DFT results

| Crystal | Space group | Case | Theory | Volume [Å³ per atom] | experimental value |
|---|---|---|---|---|---|
| HfZrO4 | Pc, no. 7 | +1% equibiaxial strain in (001) | PET-OMat-S (machine-learned potential) | 12 | - |
| Fe2GaP | P2_1, no. 4 | +4.5% equibiaxial strain in (001) | PET-OMat-S (machine-learned potential) | 12 | - |
| Ta4C5 | I4/m, no. 87 | -1% equibiaxial strain in (001) | PBE | 12 | - |
| FeSi-type RuSi | - | +0.75% equibiaxial strain in (110) | PBE | 13 | - |
| cubic Laves phase YIr2 | - | - | PBE | 18 | volume 17.75 Å³/atom (diffraction) |
| LiCa2In | Fm-3m | - | PBEsol | 28 | - |
| MgPbSSe | R3m, no. 160 | - | SevenNet-0 (machine-learned potential) | 24 | - |
| CuO | P6_3mc, no. 186 | - | PBE | 12 | CuO (C2/c): volume 9.85 Å³/atom (diffraction) |
| SiC | Cm, no. 8 | - | MEAM (force field) | 11 | SiC (R3m): volume 10.35 Å³/atom (diffraction) |
| SiSSe | P3m1 | - | PET-OMat-S+D3(BJ) (machine-learned potential) | 20 | - |
| MgCdZnO3 | P3m1, no. 156 | - | r2SCAN | 13 | - |
| GaAlNAs | P3m1, no. 156 | - | PET-OMat-S (machine-learned potential) | 17 | - |
| LiPb | Pmmn, no. 59 | - | PET-MAD-S 1.6 (machine-learned potential) | 24 | LiPb (R-3m): volume 22.21 Å³/atom (diffraction) |
| tetragonal Ruddlesden–Popper La4Ni3O10 | - | - | MACE-MPA-0 (machine-learned potential) | 12 | La4Ni3O10 (Cmce): volume 12.16 Å³/atom (diffraction) |
| NiPd | R-3m | - | EAM (force field) | 13 | - |
| KCrAs2S7 | C2, no. 5 | - | SevenNet-0 (machine-learned potential) | 27 | - |